formula & space group & case & expt. & method & remark & result \\
\hline
Hg2Br3I & Cm & - & - & rVV10 & - & E_form -0.65 eV/atom \\
2H-VSe2 & - & - & - & DFT-PBEsol & - & net magnetic moment μ 0.28 μB/atom \\
Ru2Cu & P-6m2 & on the lattice of Ru2Rh & - & rSCAN & - & D(E) averaged from about 0.2 eV below to about 0.2 eV above EF 0.683 states/eV per atom; spin polarization near the Fermi level 2.01 %; largest atomic spin magnetic moment 1.029 μ_B \\
ZrSn2Te6 & R-3 & - & - & sX-LDA & - & calculated energy gap 0.00 eV \\
Cu3Ni3Sn2 & Fmmm & - & - & DFT-PBEsol & - & aggregate shear-wave velocity VS 2.376 km s⁻¹; θD from the mean sound velocity 337.9 K \\
AuSbO4 & I-4 & - & - & DFT-PBEsol & - & conduction-band effective mass 0.49 m₀ \\
HgHfO3 & R-3c & - & - & DFT-r2SCAN & - & calculated density 10.87 g/cm³; average nearest-neighbor distance ⟨dNN⟩ 2.120 Å; cell length a 5.595 Å; length of lattice vector c 14.44 Å; average Hg-site bond length (3 nearest neighbors) 2.224 Å \\
CsRbThBaS4 & P2/m & - & - & mBEEF & doubtful & orientationally averaged effective hole mass (harmonic average) 1.058 m₀ \\
Nb4N5 & I4/m & (001) biaxial strain, ε∥ = +1.6%, ε⊥ = 0 & - & HSEsol & - & D(E) averaged from about 0.2 eV below to about 0.2 eV above EF 0.168 states/eV per atom; E(ε) − E(0) 12.25 meV/atom; average in-plane normal stress (+ tensile, − compressive) 10.77 GPa \\
CaLuS2 & P4/mmm & - & - & DFT-PBEsol & - & D(E) averaged from about 0.2 eV below to about 0.2 eV above EF 0.269 states/eV per atom; average Fermi velocity 8.406 10⁵ m/s; Voigt–Reuss–Hill shear modulus 56.11 GPa; Young's modulus (Voigt–Reuss–Hill average) 138.5 GPa; C11 153.3 GPa; C12 84.69 GPa \\
alpha-PbO2-type GeO2 & Pbcn & +4.5% [010]/[100] shear strain & unstrained GeO2 (P42/mnm): electronic permittivity = 4.4 (along c); unstrained GeO2 (amorphous): refractive index = 1.607 (at 589 nm) & r²SCAN+D3(BJ)-ATM & - & frequency of the lowest Γ-point optical mode (negative values denote imaginary frequencies) 195.8 cm⁻¹; average ε∞ 4.094; polarization-averaged long-wavelength refractive index 2.023 \\
Rb2TiCl2Br4 & C2/m & - & - & DFT-r2SCAN & - & E_form -1.91 eV/atom \\
YPd5Sb & P4/mmm & - & - & DFT-HSE06 & - & K0 133 GPa \\
Al3PAs2 & P3m1 & -1% [1-100] uniaxial strain & - & SCAN & - & calculated min. direct gap 2.703 eV \\
BTe & P-3m1 & - & - & SevenNet-0+D3(BJ) (machine-learned potential) & doubtful: it relaxed to a cell whose proportions differ from the given one's by over 8% & frequency of the lowest Γ-point optical mode (negative values denote imaginary frequencies) 69.38 cm⁻¹ \\
Na2TaNbO6 & Imm2 & - & - & DFT-HSE06 & - & calculated min. direct gap 3.671 eV \\